Compound; Symmetry; Method; Remark; Result; lab value
Fe4Nd2Ba2O11; #65; r2SCAN+U; "4f levels left out; 4f moments left out"; "gap slope with pressure -7.3 meV/GPa; calculated gap slope with log volume 1.15 eV; log moment slope with log volume 0.14; hydrostatic bulk modulus 159 GPa"; -
Ba2InSbO; P21/m; r2SCAN+rVV10; -; "gap slope with pressure -71.7 meV/GPa; calculated gap slope with log volume 2.51 eV; calculated least direct gap slope with log volume 2.30 eV; hydrostatic bulk modulus 35.0 GPa"; -
SnK2P2O7; #14; r2SCAN meta-GGA; -; "gap slope with pressure 11.9 meV/GPa; calculated gap slope with log volume -0.36 eV; calculated least direct gap slope with log volume -0.46 eV; hydrostatic bulk modulus 30.4 GPa"; -
PbGeS3; P21/c; r2SCAN+rVV10; -; "gap slope with pressure -40.6 meV/GPa; calculated gap slope with log volume 1.05 eV; hydrostatic bulk modulus 25.8 GPa"; -
Fe2YBaO5; #51; r2SCAN+U; -; "gap slope with pressure -19.7 meV/GPa; calculated gap slope with log volume 2.68 eV; calculated least direct gap slope with log volume 2.78 eV; log moment slope with log volume 0.17; hydrostatic bulk modulus 136 GPa"; -
CsHoZnSe3; Cmcm; r2SCAN+rVV10; 4f levels left out; "gap slope with pressure -71.5 meV/GPa; calculated gap slope with log volume 2.03 eV; calculated least direct gap slope with log volume 0.27 eV; hydrostatic bulk modulus 28.4 GPa"; -
Fe2Sr3Ge3O12; #230; r2SCAN+U; -; "gap slope with pressure 13.9 meV/GPa; calculated gap slope with log volume -1.89 eV; log moment slope with log volume 0.00; hydrostatic bulk modulus 136 GPa"; -
C20H20N2O8Zn; #2; r2SCAN+rVV10; -; "gap slope with pressure 15.9 meV/GPa; calculated gap slope with log volume -0.33 eV; calculated least direct gap slope with log volume -0.39 eV; hydrostatic bulk modulus 20.5 GPa"; -
Cs2Sr2(CO3)3; I213; r2SCAN meta-GGA; -; "gap slope with pressure 26.5 meV/GPa; calculated gap slope with log volume -1.19 eV; calculated least direct gap slope with log volume -1.18 eV; hydrostatic bulk modulus 44.9 GPa"; -
Ba2P7Cl; #11; r2SCAN+rVV10; -; "gap slope with pressure -111 meV/GPa; calculated gap slope with log volume 3.74 eV; calculated least direct gap slope with log volume 3.39 eV; hydrostatic bulk modulus 33.8 GPa"; -
CrLa2CaO6; #2; r2SCAN+U; -; "gap slope with pressure -3.2 meV/GPa; calculated gap slope with log volume 0.45 eV; calculated least direct gap slope with log volume 0.39 eV; log moment slope with log volume 0.36; hydrostatic bulk modulus 142 GPa"; -
dysprosium orthovanadate; #88; r2SCAN meta-GGA; 4f levels left out; "gap slope with pressure 4.9 meV/GPa; calculated gap slope with log volume -0.79 eV; calculated least direct gap slope with log volume -0.79 eV; hydrostatic bulk modulus 161 GPa"; bulk modulus = 153 GPa (powder, high-pressure XRD in boron nitride)